DFT results

At the PET-OMat-S (machine-learned potential) level, KNa2BP2 (I4/mmm) shows a lowest zone-center optical phonon frequency (negative if imaginary) of 50.48 cm-1.

According to PBEsol, YRh2Ga3 (P6/mmm) has a single-crystal elastic constant C33 of 292.1 GPa, a single-crystal elastic constant C44 of 57.37 GPa, an unscreened plasma energy averaged over polarisation directions of 4.340 eV, an ab-plane unscreened plasma frequency of 3.513 eV, an unscreened plasma frequency along c of 5.642 eV and a bulk resistivity × MFP, directional mean of 13.13 10⁻¹⁶ Ω m².

At the r2SCAN-L level, Pd2Ag2Al (Fmmm) shows a mean density of states in a window of roughly ±0.4 eV centred on EF of 0.282 states/eV per atom.

At the rVV10 level, Fe2Pt3Ni (C2/m) shows a total magnetic moment per atom of 1.25 μ_B/atom.

According to r2SCAN+D3(BJ), BeSe (P4/nmm) (uniaxial strain ∥ [100]: +1%) (remark: without LO-TO splitting) has a highest optical phonon frequency at Γ of 614 cm-1. In experiments on BeSe (F-43m), the highest zone-centre phonon is 501 cm⁻¹ (film, Raman scattering).

At the LDA level, Mo (+1% strain along [110], no Poisson relaxation) shows a mean density of states in a window of roughly ±0.2 eV centred on EF of 0.629 states/eV per atom, an average Fermi velocity of 8.068 10⁵ m/s, an unscreened plasma energy averaged over polarisation directions of 8.943 eV, a bulk resistivity × MFP, directional mean of 5.789 10⁻¹⁶ Ω m², a ΔE vs. the undeformed cell of 1.962 meV/atom and a uniaxial normal stress (compression negative) of 4.521 GPa. Experimentally, Mo (Im-3m) has a product of resistivity and mean free path of 7.7 10⁻¹⁶ Ω m² (film, 295 K, by Fuchs' model, Fuchs-Sondheimer fit of resistivity against thickness). Experimentally, unstrained Mo (Im-3m) has a plasma energy of 7.2 eV (295 K, Drude fit).

At the PBEsol level, ordered Mg0.25Zn0.75ZrBi (I4mm) shows a mean atomic volume of 22.5 Å3/atom.

At the vdW-DF3-opt2 level, Ta2V2W3 (R-3m) shows a formation enthalpy of -0.06 eV/atom.

According to PBEsol+U, ZnGeO3 (R32) has a computed smallest direct gap of 2.458 eV.

At the RS-DDH level, Al2CO (P-4m2) (biaxially strained by +2% in the (001) plane) shows a computed bandgap energy of 2.51 eV.

At the r2SCAN level, SnReS3Se (P3m1) (remark: doubtful: it includes the strain energy of another functional's geometry) shows a formation enthalpy of -0.20 eV/atom.

According to HSE06, RbKNaRhH6 (P3m1) has a computed smallest direct gap of 4.478 eV.